First-principles data

Calculations on Fe1 Sc1 in I4/mcm, #140 with PBEsol yield a mean atomic volume of 15.8 Å³/atom.
With r2SCAN+rVV10, we obtain for Cu1 Ga2 Rh1 S5 in Cm, #8 a mean atomic volume of 18.8 Å³/atom.
With r²SCAN, we obtain for Zn2Ti3O8 in P-4 a mean atomic volume of 14.9 Å³/atom.
With r2SCAN+rVV10, we obtain for S4 Zn2 Zr1 in P4_122, #91 a mean atomic volume of 20.0 Å³/atom.
Calculations on TlSbO3 in P-31c with r2SCAN+rVV10 yield a mean atomic volume of 17.2 Å³/atom. In the lab, TlSbO3 (P6322) shows a volume of 17.40 Å³/atom (diffraction).
Calculations on As2 Mn1 O4 in P4_2/mbc, #135 with HSEsol yield a mean atomic volume of 14.7 Å³/atom.
With r2SCAN+rVV10, we obtain for Ir1 O5 Ru1 in C2/m, #12 a mean atomic volume of 11.1 Å³/atom.
With r²SCAN, we obtain for Ba1 Cl1 Hg1 I1 in P4/nmm, #129 a mean atomic volume of 38.5 Å³/atom.
With r²SCAN, we obtain for B1 Ga1 O5 Si1 in C2/c, #15 a mean atomic volume of 13.8 Å³/atom.
With r²SCAN, we obtain for C1 Nb8 in I4/mmm, #139 a mean atomic volume of 17.1 Å³/atom.
Calculations on C2 Hf5 in P-3m1, #164 with r²SCAN yield a mean atomic volume of 17.1 Å³/atom.
Calculations on Dy2 Ge1 O6 Pd1 in P4_2/mnm, #136 with r²SCAN yield a mean atomic volume of 12.7 Å³/atom.
With r2SCAN+rVV10, we obtain for Co1 Ir2 S5 in P-1, #2 a mean atomic volume of 15.7 Å³/atom.
With r²SCAN, we obtain for Zr2Zn2Sn in C2/m a mean atomic volume of 19.4 Å³/atom.
Calculations on Lu1 O4 Sb1 in P2_1/c, #14 (spin-paired calculation) with r²SCAN yield a mean atomic volume of 12.1 Å³/atom.
With r²SCAN, we obtain for Ca1 Co8 Fe1 Si4 in I4/mcm, #140 a mean atomic volume of 12.3 Å³/atom.
Calculations on C1 Ca1 V1 in P-1, #2 with r²SCAN yield a mean atomic volume of 20.9 Å³/atom.
With r2SCAN+rVV10, we obtain for Al1 Cu1 O6 Sn2 in C2/m, #12 a mean atomic volume of 11.7 Å³/atom.
Calculations on Bi1 Co1 Ga1 O6 in P321, #150 with r2SCAN+U+rVV10 yield a mean atomic volume of 10.5 Å³/atom.
Calculations on B4 Be4 Cr2 W1 in I4/mmm, #139 (spin-paired calculation) with r²SCAN yield a mean atomic volume of 8.1 Å³/atom.
With r²SCAN, we obtain for Fe3 Ta1 in Cmcm, #63 (spin-paired calculation) a mean atomic volume of 11.9 Å³/atom.
Calculations on Co1 La1 Mn1 Si2 in P4/nmm, #129 with r²SCAN yield a mean atomic volume of 17.3 Å³/atom.
Calculations on TiO2 in I-42d with r2SCANh yield a mean atomic volume of 15.6 Å³/atom. Measurements on TiO2 (P42/mnm) find a volume of 10.39 Å³/atom (diffraction).
Calculations on Cs1 Fe1 Mo1 O5 in Pnna, #52 with r²SCAN yield a mean atomic volume of 21.8 Å³/atom.